First-principles data

formula & symmetry & case & theory & result & experimental value \\
\hline
FeCoB2 & P21/m & - & DFT-LDA & DOS within ~0.2 eV of E_F 0.738 states/eV per atom; spin polarisation near the Fermi level -59.65 %; maximum site-projected spin moment 0.907 μB & - \\
Ru2Co2PdNi3 & Pmm2 & - & GGA-PBEsol & DOS within ~0.2 eV of E_F 1.599 states/eV per atom; spin polarisation near the Fermi level -9.50 %; maximum site-projected spin moment 1.381 μB & - \\
TaNbV3Mn & R3m & +2% biaxial strain in the (0001) plane, other dimensions held & GGA-PBE & DOS within ~0.2 eV of E_F 0.516 states/eV per atom; E_strain 15.20 meV atom⁻¹; average in-plane stress (tensile positive) 8.245 GPa & - \\
face-centered tetragonal In & - & - & GGA-PBE & DOS within ~0.2 eV of E_F 0.470 states/eV per atom; mean carrier speed at the Fermi energy 14.32 10⁵ m/s; direction-averaged ω_p 10.04 eV; ab-plane unscreened plasma frequency 10.13 eV; ħω_p,c 9.857 eV; direction-averaged resistivity scaling figure of merit (ρ_0λ) 7.510 10⁻¹⁶ Ω m² & plasma energy 10.9 eV (unrestricted Drude plus two-Lorentz fit) \\
AuIn & Cm & - & GGA-PBE & DOS within ~0.2 eV of E_F 0.366 states/eV per atom & - \\
NiCuAl2 & P4/mmm & -2% biaxial strain in the (001) plane & TPSS & DOS within ~0.2 eV of E_F 0.220 states/eV per atom; mean carrier speed at the Fermi energy 8.959 10⁵ m/s & - \\
La2CdPb & Amm2 & - & GGA-PBEsol & DOS within ~0.2 eV of E_F 1.374 states/eV per atom; mean carrier speed at the Fermi energy 1.859 10⁵ m/s & - \\
LaAu & Cmcm & at 2 GPa & GGA-PBE & DOS within ~0.2 eV of E_F 0.707 states/eV per atom; mean carrier speed at the Fermi energy 4.458 10⁵ m/s & - \\
antifluorite Mg2Sn & Fm-3m & - & DFT-LDA & DOS within ~0.2 eV of E_F 0.072 states/eV per atom & - \\
Sc2In & P63/mmc & -1.2% biaxial strain in the (10-10) plane & SCAN & DOS within ~0.2 eV of E_F 1.315 states/eV per atom & - \\
LaCu2 & P6/mmm & - & r²SCAN & DOS within ~0.2 eV of E_F 0.578 states/eV per atom; mean carrier speed at the Fermi energy 5.769 10⁵ m/s & - \\
ZrNi4Zn & F-43m & +1.6% uniaxial strain along [001] & r²SCAN & DOS within ~0.2 eV of E_F 0.588 states/eV per atom & - \\